First-principles data

Meep, on r2SCAN+U with the gap of HSE06 gives MnSi<sub>2</sub>O<sub>6</sub> (No. 136) an ER of the wire-grid polarizer (WGP) at 193 nm of 33.1 dB and a transmission of the wire grid at 193 nm of 27 %. DFT (r2SCAN) gives CaLaGe2 (Amm2) a width of the hyperbolic energy window of 0.00 eV, a CIELAB chroma C*<sub>ab</sub> of 1, a CIELAB L* of 71, a red–green coordinate a* of 1, a CIE 1976 colour parameter b* of 0.0 and a smallest eigenvalue of the plasma frequency tensor of 2.15 eV. HSE06, on the structure from r2SCAN+U predicts that alpha-NaFeO2 (R-3m) has an optical dielectric constant ε<sub>∞</sub> calculated with HSE06 of 4.09. hybrid DFT (HSE06) predicts that Cu<sub>6</sub>ZnFe<sub>2</sub>Ge<sub>3</sub>S<sub>12</sub> (No. 82) (temperature: 300) has a fractional four-phonon scattering rate Γ<sub>4</sub>/Γ<sub>tot</sub> of heat-carrying phonons at 300 K from the HSE06 Boltzmann transport equation (BTE) of 13.5 % and a HSE06 BTE mean free path Λ<sub>50</sub> at 50% thermal conductivity accumulation at 300 K of 134.5 nm. r2SCAN, for the best-conducting or the mean polarisation predicts that Sm<sub>2</sub>Mo<sub>2</sub>C<sub>3</sub> (samarium molybdenum carbide) (No. 12) (remark: above a zero of ε1 at 0.91 eV that is too damped to count) has a lowest plasmon excitation energy (polarization-averaged or polarized along the best-conducting direction) of 13.38 eV. DFT (r2SCAN) gives AlSb (aluminum antimonide) a theoretical E<sub>g</sub>^dir of 2.03 eV. In the lab, it shows a smallest direct gap of 2.3 eV (300 K). DFT (r2SCAN) predicts that Tb3Ir3Ga8 (Immm) has a bulk elastic modulus of 111 GPa. HSE06, with r2SCAN's spin-orbit correction gives Ca<sub>2</sub>CeO<sub>4</sub> (calcium cerium oxide) (No. 55) (wavelength: 266, thickness: 1200, diameter: 40, bias: 3, gap: HSE06, bands: semilocal, electron mobility: 0.98) (remark: with an input set by hand) a theoretical bandgap of the photodiode absorber of 4.05 eV. r2SCAN+U gives MgV<sub>4</sub>O<sub>9</sub> (magnesium vanadium oxide) (No. 85) an atomic volume of 11.5 Å3/atom. DFT (r2SCAN) predicts that B3 ZnO has a lattice thermal conductivity κ<sub>a</sub> at 300 K from r2SCAN BTE calculations of 53.11 W/(m K), a κ<sub>ph</sub>(300 K) parallel to b from the Peierls–Boltzmann equation at the r²SCAN level of 53.11 W/(m K), a κ<sub>ph</sub> ∥ c (300 K, BTE, r2SCAN) of 53.11 W/(m K), a phonon mean free path at which the normalized cumulative κ<sub>L</sub> reaches 0.5 (BTE with r2SCAN, T = 300 K) of 123.7 nm, an isotope-pure κ<sub>ph</sub> at T = 300 K, averaged over directions (BTE, r2SCAN) of 59.69 W/(m K) and a proportion of heat-carrying phonon scattering due to four-phonon interactions in an r2SCAN BTE calculation at 300 K of 13.6 %. As measured, ZnO (P63mc) has a thermal conductivity of 42 W/(m K) (in the basal plane, 295 K, time-domain thermoreflectance) and a thermal conductivity of 54 W/(m K) (single crystal, along c, 300 K). r2SCAN with the gap of HSE06, with independent particles predicts that K<sub>2</sub>AlHF<sub>4</sub> (No. 123) has a thin-film extinction coefficient (k) at λ = 193 nm of 0.00 and an optical constant n of the film at a wavelength of 193 nm of 1.49. DFT (r2SCAN) predicts that TbFe2B2 (I4/mmm) has a shear modulus μ of 68 GPa and a Young's modulus of 175 GPa. DFT (r2SCAN) predicts that a (203)-oriented surface of Mo-Mn compound Mo<sub>5</sub>Mn (No. 123) has an E<sub>surf</sub> of 3.04 J m⁻². DFT (r2SCAN) gives Cd3ZnS4 (P-43m) a formation energy per atom of -0.84 eV atom⁻¹. r2SCAN with the gap of HSE06, with independent particles predicts that spinel MgMn<sub>2</sub>O<sub>4</sub> (No. 141) has a thin-film extinction coefficient (k) at λ = 193 nm of 0.88 and an optical constant n of the film at a wavelength of 193 nm of 2.66. AMSET without the carriers' screening of phonons (r2SCAN's bands fitted to HSE06's, without spin-orbit coupling) predicts that ordered AgGaSe<sub>0.5</sub>S<sub>1.5</sub> (No. 5) (temperature: 600, bands: hse06, carriers: holes, doping: 19) has an AMSET-calculated hole mobility μ<sub>h</sub> at 600 K of 7 cm²/(V s), an AMSET-calculated p-type mobility at 600 K along the axis with the second-highest mobility of 6 cm²/(V s), a POP share of the total hole scattering rate at 600 K (pure crystal) of 91 %, a Fröhlich scattering rate for holes in the pristine material at 600 K of 203.4 per ps, a μ<sub>h</sub> (p = 10¹⁹ cm⁻³, 600 K, AMSET) of 6 cm²/(V s) and a p-type conductivity at p = 10¹⁹ cm⁻³ and 600 K (AMSET) of 9 S/cm.